DFT results

At the r2SCAN level, TlZn2F5 (Cmcm) shows an energy separation between the two highest valence bands of 0.00 eV. At the r2SCAN+rVV10 level, Ba2SrPt intermetallic (Cmmm) (remark: elastically unstable) shows a theoretical density of 4.77 g/cm³. At the r2SCAN level, La5Sn4 (Pnma) shows an average Bader charge of La of 1.37 e and an average Bader charge of Sn of -1.71 e. According to HSE06, AlCoO6Te (C2/c) has a calculated smallest direct gap of 2.30 eV and a calculated band gap with SOC of 2.30 eV. At the r2SCAN level, P2Sb2TiZr3 (P3m1) shows a K_0 of 120 GPa. According to r2SCAN, ThRh2 (P63/mmc) has a real part of the dielectric function at 633 nm of 12 and an imaginary permittivity ε″ at 633 nm of 31. At the r2SCAN level, Ba2IrO6 (barium iridium oxide) (Fm-3m) shows an Ir–O nearest-neighbor distance of 1.87 Å and a Ba–O nearest-neighbor distance of 2.90 Å. At the r2SCAN+rVV10 level, Ni2SSe2Ta (P21/m) shows an average atomic basin volume of nickel from Bader analysis of 11.6 Å^3, an average atomic basin volume of tantalum from Bader analysis of 12.9 Å^3, an average atomic basin volume of selenium from Bader analysis of 26.0 Å^3 and an average atomic basin volume of sulfur from Bader analysis of 23.2 Å^3. According to r2SCAN, SrPu4O12 (C2/m) has a ΔH_f of -2.84 eV per atom. At the r2SCAN+rVV10 level, C6H16F2N4O2 (P1) shows a B/G ratio of 3.46, a P-wave velocity V_P of 4.57 km/s, a transverse elastic wave velocity v_t of 2.09 km/s, an average sound speed v_avg of 2.35 km/s, a characteristic Debye temperature Θ of 354 K and a minimum phonon thermal conductivity of 1.2 W/(m K). According to r2SCAN, Y3Au2Cd3 intermetallic (P-62m) has a R at λ = 450 nm of 52 %, a R at λ = 550 nm of 54 %, a R at λ = 633 nm of 64 % and a R at λ = 650 nm of 66 %. At the r2SCAN+rVV10 level, Eu3CdO (europium cadmium oxide) (Pm-3m) shows an average atomic basin volume of europium from Bader analysis of 23.0 Å^3, an average atomic basin volume of cadmium from Bader analysis of 42.6 Å^3 and an average atomic basin volume of oxygen from Bader analysis of 13.7 Å^3. At the r2SCAN+rVV10 level, Ba3FSb2 (Cmcm) shows a DOS at the Fermi level of 0.27 per eV per atom. According to r2SCAN, Ti4InC3 (titanium indium carbide) (P63/mmc) has an unscreened Drude plasma energy of 2.96 eV, an unscreened plasma energy (minimum over polarisation directions) of 1.68 eV, a lowest plasmon energy of 11.96 eV, a solar absorptance α_s (opaque) of 48 %, a daylight transmission at 10 nm thickness of 23 % and a hyperbolic spectral bandwidth Δ(ħω) of 0.00 eV. At the HSE06 level, NaAuS (Ccce) shows a calculated smallest direct gap of 3.30 eV, a calculated band gap with SOC of 3.11 eV and a calculated smallest same-k valence-to-conduction gap with SOC of 3.18 eV. According to r2SCAN, CsO6PuTe (Imma) has an electron effective mass of 3.10 mₑ. According to r2SCAN+rVV10, C5H7ClN2O3S (P21/c) has a per-atom electron population of the occupied C(2p) states of 2.7, a centroid of the occupied C 2p PDOS (E_VBM = 0) of -4.42 eV, a per-atom electron population of the occupied H(1s) states of 0.6, a centroid of the occupied H 1s PDOS (E_VBM = 0) of -5.92 eV, a per-atom electron population of the occupied O(2p) states of 4.9 and a centroid of the occupied O 2p PDOS (E_VBM = 0) of -2.36 eV. At the r2SCAN level, NpAl2 intermetallic (Fd-3m) shows a maximum sphere-projected spin moment of 3.84 Bohr magnetons. In the lab, it shows an ordered moment of 1.52 μB (polycrystal, for Np, 237Np Mössbauer hyperfine field). According to HSE06, AsBiI2Sr4 (P2/m) has a calculated smallest direct gap of 1.51 eV, a calculated band gap with SOC of 1.17 eV and a calculated smallest same-k valence-to-conduction gap with SOC of 1.17 eV. At the r2SCAN level, YCuZnGa2 (I-4m2) shows a CIELAB lightness of 74, a CIELAB a* of 2, a b* coordinate in CIELAB colour space of 1 and a chroma in the CIE L*a*b* colour space of 3. According to r2SCAN+U, CaNiO12P3Ti (R3c) has an average Bader charge of Ca of 1.69 e, an average Bader charge of Ni of 1.59 e, an average Bader charge of Ti of 2.50 e, an average Bader charge of P of 3.90 e and an average Bader charge of O of -1.46 e. At the r2SCAN+rVV10 level, Rb2KNa3Br6 (rubidium potassium sodium bromide) (C2/m) shows a per-atom electron population of the occupied Rb(4p) states of 6.0, a centroid of the occupied Rb 4p PDOS (E_VBM = 0) of -8.87 eV, a per-atom electron population of the occupied K(3p) states of 6.0, a centroid of the occupied K 3p PDOS (E_VBM = 0) of -11.66 eV, a per-atom electron population of the occupied Br(4p) states of 5.8 and a centroid of the occupied Br 4p PDOS (E_VBM = 0) of -0.66 eV. At the r2SCAN level, Pt6ZnSn (P4/mmm) shows an average Bader charge of Pt of -0.34 e, an average Bader charge of Zn of 0.80 e and an average Bader charge of Sn of 1.24 e. According to r2SCAN, Zr3Ga (Pm-3n) has a V_zz(Zr) of 12.0 ×10²¹ V/m², an EFG asymmetry parameter η at the Zr site of 0.00, a size of the Zr NMR quadrupolar coupling C_Q of 51.2 MHz, a Zr NQR frequency ν_NQR (highest line) of 15.4 MHz and a V_zz(Ga) of 0.00 ×10²¹ V/m². According to r2SCAN, HfAu8 intermetallic (I4/mmm) has a K_0 of 149 GPa. At the r2SCAN+U+rVV10 level, Cl2H6N2Ni (C2/m) shows a separation of the two highest valence bands in the VBM spin channel of 0.36 eV. At the r2SCAN level, PuRh3 intermetallic (Pm-3m) shows a CIELAB lightness of 82, a CIELAB a* of 3, a b* coordinate in CIELAB colour space of 0.00 and a chroma in the CIE L*a*b* colour space of 3. According to r2SCAN+rVV10 shifted to the HSE06 gap, Cs2CeUSe6 (cesium cerium uranium selenide) (Fm-3m) has a long-wavelength index of refraction of 3.59, an electronic part of the relative permittivity (ε_el) of 12.9, an index of refraction at 589 nm of 2.36, a direct-transition absorption onset at α = 1 × 10⁴ cm⁻¹ of 0.83 eV, a calculated absorption onset energy minus bandgap of 0.03 eV and a direct-transition absorption onset at α = 10 × 10⁴ cm⁻¹ of 0.87 eV. According to r2SCAN, SrPd2SnSb (strontium palladium tin antimonide) (P4/nmm) has an unscreened Drude plasma energy of 5.09 eV, an unscreened plasma energy (minimum over polarisation directions) of 4.63 eV, a lowest plasmon energy of 12.58 eV, a plasmonic FOM (−Re ε/Im ε) at 633 nm of 0.97, a solar absorptance α_s (opaque) of 37 % and a daylight transmission at 10 nm thickness of 52 %. At the r2SCAN+rVV10 level, C10H12CoN2O8S2 (C2/c) shows a V_zz(N) of -7.19 ×10²¹ V/m², an EFG asymmetry parameter η at the N site of 0.12, a size of the N NMR quadrupolar coupling C_Q of 3.55 MHz, a N NQR frequency ν_NQR (highest line) of 2.77 MHz, a V_zz(Co) of -12.4 ×10²¹ V/m² and an EFG asymmetry parameter η at the Co site of 0.85. At the r2SCAN level, C2NbP2Ti3 (P3m1) shows an absorption cross section per unit volume of a small sphere in water from 400 to 700 nm of 12 μm²/μm³ and an absorption cross section per unit volume of a small sphere in water from 700 to 1350 nm of 5.3 μm²/μm³. At the r2SCAN + SOC level, Rb2PbZn2Se4 (rubidium lead zinc selenide) (C2/m) shows a valence-band spin-splitting energy of 0.00 meV, a VB spin-splitting coefficient α of 0.00 eV Å, a spin-splitting energy ΔE (CB) of 0.00 meV and a k-linear conduction-band spin-splitting coefficient of 0.00 eV Å.